We ran r2SCAN on BeO in P42/mnm and found that its V/N is 7.1 Å3/atom. In experiments on it, the volume is 6.97 Å³/atom (diffraction).

We ran PBEsol on Bi3AsSe2 in C2/c and found that its V/N is 26.9 Å3/atom.

We ran r2SCAN on Sc3MgAg4 in P4/mmm and found that its V/N is 19.5 Å3/atom.

When La2SbS5 in Pbam is calculated with HSE06, the V/N is 22.7 Å3/atom.

When Cr4Ti2O9 in Cc is calculated with r2SCAN+U, the V/N is 10.1 Å3/atom.

We ran r2SCANh on α-LaB3O6 and found that its V/N is 10.5 Å3/atom. When it is measured, the volume is 10.53 Å³/atom (diffraction).

When FeY6Si2S14 in P3 is calculated with r2SCAN, the V/N is 20.7 Å3/atom.

We ran HSEsol on Sn3SrSe4 in Pm and found that its V/N is 27.0 Å3/atom.

When Zn4KP3 in R-3m is calculated with r2SCAN, the V/N is 19.9 Å3/atom. When it is measured, the volume is 20.19 Å³/atom (200 K, diffraction).

When MoMgBa2O6 in Fm-3m is calculated with r2SCAN+U, the V/N is 13.3 Å3/atom.

We ran rev-vdW-DF2 on Ti2NCl2 in P-3m1 and found that its V/N is 15.1 Å3/atom.

We ran r2SCAN on Ag2CdGeTe4 in I-4 and found that its V/N is 32.3 Å3/atom.

We ran r2SCAN+U on V2ScO6 in Cm and found that its V/N is 10.8 Å3/atom.

When In2Ag2SeS3 in C2 is calculated with rev-vdW-DF2, the V/N is 25.5 Å3/atom.

When BiTeSe4 in P2/m is calculated with rev-vdW-DF2, the V/N is 27.6 Å3/atom.

When orthorhombic NH4MnF3 is calculated with r2SCAN+U, the V/N is 8.4 Å3/atom.